Crystal	Symmetry	System	Method	Remark	Result	experiment
zirconium nitride (ZrN)	#194	in the NbN lattice	DFT-PBEsol	-	bulk modulus 418 GPa	unstrained ZrN (Fm-3m): bulk modulus = 248 GPa
CoNi	#123	(001)-plane biaxial strain: +1.5%, cell clamped out of plane	DFT-PBEsol	doubtful	total energy per atom referenced to zero strain 6.912 meV per atom	-